First-principles data

C20H10N4O2 (P-1), at 4 GPa
functional: r²SCAN+D3(BJ)
volume per atom: 8.5 Å^3/atom
expt.: C20H10N4O2 (P-1) at ambient pressure: volume 10.30 Å³/atom (296 K, diffraction)